{"compound": "Nb8Re", "space_group": "I4/mmm", "method": "r2SCAN meta-GGA", "atomic volume [Å3/atom]": 17.6}
{"compound": "W₅Ti₄", "space_group": "I4/mmm, #139", "system": "+2.4% uniaxial strain along [100]", "method": "r2SCAN meta-GGA", "atomic volume [Å3/atom]": 16.3}
{"compound": "tantalum metal", "space_group": "Im3̄m, #229", "method": "EAM (force field)", "atomic volume [Å3/atom]": 18.0, "measured": "volume = 18.01 Å³/atom (diffraction)"}
{"compound": "Ga₂Pd₉Hf", "space_group": "P4/mmm, #123", "method": "DFT-LDA", "atomic volume [Å3/atom]": 14.4}
{"compound": "In₃Rh", "space_group": "P4₂/mnm, #136", "system": "+2.25% biaxial strain in the (110) plane", "method": "GGA-PBEsol", "atomic volume [Å3/atom]": 22.4}
{"compound": "CdBaNaSb", "space_group": "F4̄3m, #216", "method": "SevenNet-0 (machine-learned potential)", "atomic volume [Å3/atom]": 33.4}
{"compound": "AuAg₂SbTe₄", "space_group": "I4̄2m, #121", "method": "GGA-PBEsol", "atomic volume [Å3/atom]": 31.7}
{"compound": "Mg₄HgSe₂Te₃", "space_group": "R3m, #160", "system": "-0.8% uniaxial strain along [11-20]", "method": "r2SCAN meta-GGA", "atomic volume [Å3/atom]": 31.0}